Calculated properties

1. Mg1 O2 Zn1 in C2, ε_[010] = +1.5%, uniaxial: HSE06@PBE calculated Eg 3.66 eV [experiment: Mg0.5Zn0.5O (alloy): band gap = 4.5 eV (film)]
2. CaCoSi2O6 in C2/c, spins ferromagnetic: HSEsol (remark: doubtful) calculated Eg 4.19 eV
3. Ge2 Pt1 S3 Se3, 2D sheet, under an in-plane biaxial strain of +0.5%: HSE06@PBE calculated Eg 1.17 eV
4. C2 Si1 Ti1 in R3m: rev-vdW-DF2 calculated Eg 1.27 eV
5. NaNO3 in R3m: HSE06@PBE calculated Eg 4.68 eV
6. wurtzite ZnS: GW (G0W0 from PBE) calculated Eg 3.45 eV [experiment: band gap = 3.91 eV (2H, 2 K, gap at Gamma)]
7. Ir5Sn7 in I4mm: DFT (r2SCAN) calculated Eg 0.00 eV
8. Br3 Cs1 Pb1 in Pm-3m, using the CsPbI3 cell parameters: HSE06@PBE calculated Eg 2.75 eV
9. cubic LaAlO3 in Pm-3m: LAK calculated Eg 4.18 eV [experiment: LaAlO3 (amorphous): band gap = 5.6 eV]
10. Mo1 S2 Se2 W1 in P-6m2, -4.5% (0001) biaxial strain: DFT (r2SCAN) calculated Eg 0.93 eV [experiment: Mo1 S2 Se2 W1 (alloy, P63/mmc): optical gap = 1.74 eV (nanostructure, UV-Vis absorbance)]
11. Ba1 O6 Pb1 Zr2 in Cm: HSE06@PBE calculated Eg 5.32 eV
12. Li2 O3 V1 in Cc: DFT-PBEsol calculated Eg 0.00 eV
13. layered LiCoO2 in R-3m: rSCAN calculated Eg 1.81 eV
14. Mg4AsI5 in I4/mmm: PBE0@PBE calculated Eg 2.49 eV
15. ZnSnO3 in C2/m, +3% uniaxial strain along [001], other dimensions held: PW91 calculated Eg 0.39 eV [experiment: ZnSnO3 (phase not stated): band gap = 3.5 eV (1e+20 carriers per cm³)]
16. rock-salt PbSe in Fm-3m: GW (G0W0 from PBE) calculated Eg 0.78 eV [experiment: band gap = 0.27 eV (cubic, 300 K)]
17. Hf3CN2 in I4/mmm: r2SCAN+rVV10 calculated Eg 0.00 eV
18. Al1 B1 Sb2, 2D sheet: hybrid DFT (HSE06) calculated Eg 1.33 eV
19. Ca1 H2 In1 N1 in P-6m2: DFT (LDA) calculated Eg 0.50 eV
20. Nb1 Pt2 Se4 Te2 in C2/m: DFT (LDA) calculated Eg 0.00 eV
21. wurtzite MgTe, +1% (0001) biaxial strain: DFT (r2SCAN) calculated Eg 3.06 eV [experiment: unstrained MgTe (β, wurtzite, P63mc): band gap = 3.49 eV (direct)]
22. As4 Cd1 Cu3 Mg2 in P-42m, using the Cu3Mg2CdP4 cell parameters: LDA+SOC calculated Eg 0.00 eV
23. Bi5 Cd1 in P-62m, under an applied pressure of 6 GPa: optB88-vdW calculated Eg 0.00 eV
24. magnetite (Fe3O4) in Fd-3m, -1.6% (001) biaxial strain: DFT-PBE calculated Eg 0.00 eV